Calculated properties

[N12-SX] Na4RaP2 [R-3m]: calculated band-gap energy = 1.40 eV
[HSE06] ordered Hf0.5Zr0.5V5 [C2/m]: calculated band-gap energy = 0.00 eV
[PBEsol] Al2Se3 [Cc], -1% biaxial strain in the (001) plane: calculated band-gap energy = 1.85 eV; vs measured: unstrained Al2Se3 (Cc): band gap = 3.1 eV
[DSH] FeCuC5N6O [I4mm], biaxial ε∥ = +1.2%, (001) plane: calculated band-gap energy = 6.51 eV
[HSE06] CoAg2SnTe4 [I-42m] (remark: not the ground state; doubtful): calculated band-gap energy = 0.25 eV
[HSE06] ordered Mg0.75Zn0.25O [Imm2], 12 GPa: calculated band-gap energy = 4.55 eV
[GW (G₀W₀@r2SCAN)] fluorite-type SrCl2 [Fm-3m], -1.6% uniaxial strain along [110]: calculated band-gap energy = 7.87 eV; vs measured: unstrained SrCl2 (Fm-3m): band gap = 7.5 eV
[HSE06] Cd2HgZnSe3S [Pmm2]: calculated band-gap energy = 1.13 eV
[HLE16] NaYOsH6 [F-43m]: calculated band-gap energy = 3.10 eV
[HSE06] HfZr2VN4 [I4/mmm] (remark: not the ground state): calculated band-gap energy = 0.00 eV
[HSE06] SrCd2PbTeSe3 [Pm]: calculated band-gap energy = 1.78 eV
[r²SCAN] AlB2N3 [Cmc2_1], 4 GPa: calculated band-gap energy = 4.96 eV
[SCAN+rVV10] B1 InSb: calculated band-gap energy = 0.00 eV; vs measured: InSb (ZnS type, F-43m): band gap = 0.17 eV (298 K)
[HSE06] Mg2V2O7 [C2/m], on the lattice of Cd2V2O7: calculated band-gap energy = 4.23 eV
[HSE12s] SrCu4Sb2 [R-3m], on the lattice of SrCu4As2: calculated band-gap energy = 0.00 eV
[DD-r2SCANH+SOC] GaSc3InN5 [Imm2]: calculated band-gap energy = 2.34 eV
[HSE06] Rh6CuNiAl4 [I4/mmm], -2.25% biaxial strain in the (100) plane, other dimensions held: calculated band-gap energy = 0.00 eV
[LDA] AuInTe4 [C2/m]: calculated band-gap energy = 0.00 eV
[HSE06] SnZnO2 [P6_3mc]: calculated band-gap energy = 1.59 eV
[DD-RSH-CAM] NaBa4CuC2O10 [I-42m], 12 GPa: calculated band-gap energy = 5.36 eV
[HSE06] MgHg5Se2Te4 [Cm], 2 GPa: calculated band-gap energy = 0.32 eV
[WC] Rb3K2AgBiSb [R3m]: calculated band-gap energy = 0.42 eV
[HSE06] Pt3P2 [P-4m2]: calculated band-gap energy = 0.00 eV
[r²SCAN] AsTaO4 [Pnc2]: calculated band-gap energy = 3.28 eV
[DD-r2SCANH+SOC] beta-HfMo2O8 [C2/c], +2% biaxial strain in the (001) plane, other dimensions held: calculated band-gap energy = 5.26 eV
[WC] BSiAsN4 [R3], at the lattice parameters of BSiPN4: calculated band-gap energy = 4.26 eV
[HSE06] Na2AgSb [Cmcm]: calculated band-gap energy = 1.03 eV
[r²SCAN] WSe2O [P4/mmm]: calculated band-gap energy = 0.00 eV
[r2SCANh] Ga4AsN3 [P-43m]: calculated band-gap energy = 0.00 eV
[HSE06] In5Al2P7 [R3m]: calculated band-gap energy = 1.90 eV
[OFR2] SrSbBiO6 [P312], -1.5% strain applied along the [11-20] axis: calculated band-gap energy = 1.84 eV
[PBEsol] In3Al2P3Sb2 [R3m], under +2.25% shear between [11-20] and [0001]: calculated band-gap energy = 0.00 eV